First-principles data

formula & symmetry & system & theory & remark & result & experiment \\
\hline
PbCrO4 & P21/c & - & r2SCAN+D3 & D3 may have made this false & theoretical minimum direct band gap 2.08 eV & band gap = 2.3 eV (monazite, monoclinic P21/n, optical absorption) \\
GdAlO$_3$ perovskite & Pnma, orthorhombic & - & hybrid DFT (HSE06) & - & theoretical electronic band gap 6.92 eV & optical gap = 7.08 eV (host exciton energy) \\
paraguanajuatite (Bi$_2$Se$_3$) & - & on the r2SCAN+rVV10 structure & AFQMC & - & cohesive energy E$_{coh}$ 3.04 eV per atom & cohesive energy = 2.62 eV per atom (heats of formation) \\
CuAl2-type Fe$_2$B & - & - & vdW-DF-cx & - & V/N 8.7 Å³/atom & volume = 9.24 Å³/atom (diffraction) \\
YAP (YAlO$_3$) & - & - & rev-vdW-DF2 & - & V/N 10.3 Å³/atom & YAlO3 (P63/mmc): volume = 12.34 Å³/atom (diffraction) \\
Hg$_3$AsS$_4$Cl & P6$_3$mc, hexagonal & - & DFT-PBEsol & - & formation energy -0.27 eV per atom & - \\
rock-salt SmTe & - & 4f electrons in the valence & RPBE & - & shear modulus of a randomly oriented polycrystal 21.7 GPa; isotropic Young's modulus 52.4 GPa; Poisson's ratio (polycrystalline average) 0.208; elastic modulus C$_{11}$ 80.0 GPa; elastic modulus C$_{12}$ 4.9 GPa; elastic modulus C$_{13}$ 4.9 GPa & - \\
half-Heusler MnNiSb & - & - & B3LYP & - & lattice parameter a 6.008 Å & a = 5.909 Å (C1_b half-Heusler, 298 K) \\
CrB-type ScSi & Cmcm, orthorhombic & - & DFT-PBEsol & - & lattice parameter a 3.948 Å; length of lattice vector b 9.822 Å; c-axis lattice parameter 3.639 Å & a = 3.988, b = 9.882, c = 3.659 Å (powder, experimental cell quoted from ICSD 42946, on the paper's own axes) \\
Zr$_2$Co & I4/mcm, tetragonal & - & optB88-vdW & - & magnetic moment 0.00 μB per atom & - \\
InVO$_4$ & Cmcm, orthorhombic & - & hybrid DFT (HSE06) & - & lattice parameter a 5.719 Å; length of lattice vector b 8.581 Å; c-axis lattice parameter 6.660 Å & a = 5.733, b = 8.501, c = 6.559 Å (powder XRD, on the paper's own axes) \\
alpha-SeO$_2$ & - & - & vdW-DF2 & - & V/N 16.5 Å³/atom & volume = 14.58 Å³/atom (139 K, diffraction) \\